Computed values

scandium tantalate (ScTaO$_4$) (P$\bar{4}$m2, no. 115) was studied in HSE06 hybrid DFT, where its theoretical min. direct gap equals 4.292 eV.

A sheet of Mo2SSe3 (+3% uniaxial strain along a shortest lattice vector, other dimensions held) was studied in DFT (PBE), where its theoretical band gap E$_g$ equals 1.28 eV.

zirconium disulfide (ZrS$_2$) (P4$_2$/nmc, no. 137) was studied in DFT (PBE), where its cell volume per atom equals 20.9 Å³/atom.

Within DFT (PBE), tetragonal CuO$_2$Sr is found to have a ρ of 5.603 g/cc, a ⟨d$_{NN}$⟩ of 2.139 Å, an a-axis lattice constant of 3.951 Å, a c lattice constant of 3.478 Å and a mean bond length between the Sr site and its 8 nearest neighbours of 2.632 Å. As measured, CuO2Sr (P4/mmm) has a = 3.928, c = 3.433 Å. As measured, CuO2Sr (Cmcm) has a density of 5.32 g/cm³ (single crystal, X-ray density).

8H-silicon carbide (-1.5% uniaxial strain along [11-20]) was studied in r2SCAN meta-GGA, where its hole eff. mass (directional harmonic avg.) equals 0.633 m_e. In the lab, unstrained SiC (α, P63mc) shows a hole mass of 1 m_e (weighted average).

AlB$_3$P$_4$ (Amm2, no. 38) was studied in rVV10, where its a-axis lattice constant equals 3.369 Å, its unit-cell edge length b equals 14.72 Å, its c lattice constant equals 12.00 Å, its ρ equals 2.046 g/cc and its ⟨d$_{NN}$⟩ equals 1.940 Å.

Within PET-OMat-S (machine-learned potential), AuMn$_2$NiSb$_2$ (R3m, no. 160) (-0.5% biaxial strain in the (0001) plane) is found to have a cell volume per atom of 19.6 Å³/atom.

Within DFT (PBE), IrPt$_3$Si$_4$ (Pm, no. 6) (+3% biaxial strain in the (001) plane) is found to have an a-axis lattice constant of 5.719 Å, a unit-cell edge length b of 3.718 Å, a c lattice constant of 5.869 Å, a ρ of 11.84 g/cc, a ⟨d$_{NN}$⟩ of 2.433 Å and a shortest Pt–neighbor distance in the first coordination shell of 2.421 Å.

platinum disulfide (PtS$_2$) (Pa$\bar{3}$, no. 205) was studied in GFN1-xTB (tight binding), where its cell volume per atom equals 17.8 Å³/atom. In experiments on PtS2 (P-3m1), the volume is 18.26 Å³/atom (diffraction).

Within HSE06@PBE, WMoSe4 (P-6m2) (+1.5% biaxial strain in the (0001) plane, other dimensions held) is found to have a theoretical band gap E$_g$ of 1.21 eV. As measured, Mo0.5W0.5Se2 (monolayer, P63/mmc) has an optical gap of 1.57 eV (monolayer, 300 K, photoluminescence).

HfMoN2 (P3m1) was studied in AM05, where its electronic density of states near the Fermi level (within about 0.4 eV) equals 0.360 states/eV per atom.

Within HSE06@PBE, wurtzite InP (P63mc) is found to have a theoretical band gap E$_g$ of 1.30 eV. Experiment gives InP (P63mc) a band gap of 1.42 eV (nanostructure, 300 K, photoluminescence).

Within rev-vdW-DF2, trigonal Se (P3221) is found to have a bulk modulus K of 24 GPa. Experiment gives Se (P3221) a bulk modulus of 8.3 GPa (298 K).

Within MACE-MPA-0 (machine-learned potential), a sheet of ordered W$_{0.5}$Mo$_{0.5}$S$_2$ (-2% uniaxial strain in its plane, at right angles to a shortest lattice vector) is found to have a strain energy of 5.590 meV atom⁻¹ and a uniaxial membrane stress (negative in compression) of -3.046 N/m.

LaAu2Si2 (I4/mmm) (-1% biaxial strain in the (001) plane) was studied in PET-MAD-S 1.6 (machine-learned potential), where its strain energy equals 2.097 meV atom⁻¹ and its mean biaxial stress (tension positive) equals -1.770 GPa.

Within DFT (PBEsol), monoclinic GaAlO3 (C2/m) (+2.25% shear strain between [001] and [010]) is found to have a hole eff. mass (directional harmonic avg.) of 4.026 m_e.